{"formula": "InGa3Al2N6", "sg": "P3m1, #156", "case": "+0.75% isotropic strain within the (0001) plane", "xc": "PBE0@PBE", "calculated direct gap E_g,dir [eV]": 2.856}
{"formula": "TiRuO3", "sg": "R3c, #161", "case": "at 5 GPa", "xc": "LDA", "calculated direct gap E_g,dir [eV]": 0.396}
{"formula": "CeOSe", "sg": "F-43m", "case": "on the lattice of CeOS", "xc": "PBEsol", "calculated direct gap E_g,dir [eV]": 1.242}
{"formula": "NaLaSn2O6", "sg": "Fm-3m, #225", "case": "at 10 GPa", "xc": "HSE06@PBE", "calculated direct gap E_g,dir [eV]": 4.208}
{"formula": "Zn2SO4", "sg": "P2/c, #13", "case": "+0.75% isotropic strain within the (001) plane", "xc": "PBE0@PBE", "calculated direct gap E_g,dir [eV]": 4.935}
{"formula": "ordered In0.5Al0.5P0.5As0.5", "sg": "P3m1, #156", "case": "uniaxial [11-20] strain of +4.5%, laterally clamped", "xc": "rSCAN", "calculated direct gap E_g,dir [eV]": 0.804}
{"formula": "Mg3Hf2O7", "sg": "Cmc21, #36", "case": "+4.5% isotropic strain within the (001) plane", "xc": "PBEsol", "calculated direct gap E_g,dir [eV]": 3.592}
{"formula": "ordered Hf0.25Zr0.75O2", "sg": "P-4m2, #115", "xc": "PW91", "calculated direct gap E_g,dir [eV]": 4.006}
{"formula": "ordered InGa0.5Al0.5S3", "sg": "P-6m2, #187", "case": "at 0.5 GPa", "xc": "HSE06@PBE", "calculated direct gap E_g,dir [eV]": 1.084}
{"formula": "ordered GaTe0.25Se0.75", "sg": "P3m1, #156", "xc": "rev-vdW-DF2", "calculated direct gap E_g,dir [eV]": 0.174}
{"formula": "alpha-Si3N4", "sg": "P31c", "case": "+1.6% uniaxial strain along [0001]", "xc": "PBE0@PBE", "calculated direct gap E_g,dir [eV]": 7.096, "expt.": "unstrained Si3N4 (P31c): optical gap 5.6 eV (powder, diffuse reflectance edge)"}
{"formula": "cubic tungsten trioxide", "xc": "PBE+SOC", "calculated direct gap E_g,dir [eV]": 1.318, "expt.": "WO3 (P21/c): smallest direct gap 3.5 eV (direct optical gap, photoelectrochemical)"}
{"formula": "InTiCN", "sg": "R3m, #160", "xc": "PBEsol", "remark": "doubtful: the gap is so narrow that the bands may be crossed or inverted", "calculated direct gap E_g,dir [eV]": 0.850}
{"formula": "ordered Cd0.5Zn0.5S", "sg": "R3m, #160", "xc": "HSE06@PBE", "calculated direct gap E_g,dir [eV]": 2.375}
{"formula": "GeSi2N4", "sg": "Cc", "case": "-0.8% uniaxial strain along [100]", "xc": "PBE", "calculated direct gap E_g,dir [eV]": 3.326}
{"formula": "ordered Sc0.25Ga0.25Al0.5N", "sg": "P-42m, #111", "case": "at 15 GPa", "xc": "GW (G0W0@PBE)", "calculated direct gap E_g,dir [eV]": 4.696}
{"formula": "ordered K1.5Li0.5ZnS2", "sg": "Imm2, #44", "case": "at 5 GPa", "xc": "GLLB-SC", "calculated direct gap E_g,dir [eV]": 3.195}
{"formula": "ordered CdI1.5Cl0.5", "sg": "R-3m, #166", "case": "-0.8% isotropic strain within the (0001) plane", "xc": "PBEsol+D3(BJ)", "calculated direct gap E_g,dir [eV]": 1.785}
{"formula": "SrPSe3", "sg": "P21/c, #14", "xc": "HSE06@PBE", "calculated direct gap E_g,dir [eV]": 3.059}
{"formula": "marcasite-type osmium diphosphide", "xc": "PBEsol0", "calculated direct gap E_g,dir [eV]": 2.569}
{"formula": "LaYAl2O6", "sg": "R32, #155", "case": "-1% isotropic strain within the (0001) plane", "xc": "revPBE", "calculated direct gap E_g,dir [eV]": 4.543}
{"formula": "ZnSnO3", "sg": "C2/m", "case": "at 3 GPa", "xc": "PBE", "calculated direct gap E_g,dir [eV]": 0.796, "expt.": "ZnSnO3 (R-3) at ambient pressure: optical gap 3.7 eV (at an unstated temperature, by optical absorption)"}
{"formula": "InAlO3", "sg": "R3c, #161", "case": "+1% isotropic strain within the (0001) plane", "xc": "PBE", "calculated direct gap E_g,dir [eV]": 2.179}
{"formula": "ordered Zr0.5Ti0.5I4", "sg": "C2, #5", "case": "-1% isotropic strain within the (100) plane", "xc": "HSE06", "calculated direct gap E_g,dir [eV]": 2.020}
{"formula": "ordered Hf0.5Zr0.5O2", "sg": "Pc, #7", "case": "under biaxial strain of +1% in the (001) plane, other dimensions fixed", "xc": "HSE06@PBE", "calculated direct gap E_g,dir [eV]": 6.193}
{"formula": "MoSSe", "case": "sheet", "xc": "GFN1-xTB (tight binding)", "calculated direct gap E_g,dir [eV]": 1.371}
{"formula": "double perovskite cesium silver indium bromide", "sg": "Fm-3m, #225", "xc": "PBE+D3", "calculated direct gap E_g,dir [eV]": 0.300, "expt.": "optical gap 2.36 eV (powder, diffuse reflectance)"}
{"formula": "rutile GeO2", "sg": "P42/mnm", "case": "started as Pnnm", "xc": "GW (G0W0@PBEsol)", "calculated direct gap E_g,dir [eV]": 3.092, "expt.": "band gap 4.6 eV (rutile)"}
{"formula": "silicon carbide", "sg": "P63/mmc, #194", "case": "at 2 GPa", "xc": "GFN1-xTB (tight binding)", "calculated direct gap E_g,dir [eV]": 1.175, "expt.": "SiC (3C, F-43m) at ambient pressure: smallest direct gap 6.0 eV (298 K)"}
{"formula": "ordered Ga0.8Al0.2As0.8Sb0.2", "sg": "Imm2, #44", "xc": "PBE0", "calculated direct gap E_g,dir [eV]": 1.421}
{"formula": "W4S5Se3", "sg": "Cm", "case": "Cm order with 55% unlike pairs", "xc": "HSE06@PBE", "calculated direct gap E_g,dir [eV]": 1.617}
{"formula": "scandium tantalate", "sg": "C2/c, #15", "xc": "HSEsol", "calculated direct gap E_g,dir [eV]": 5.365}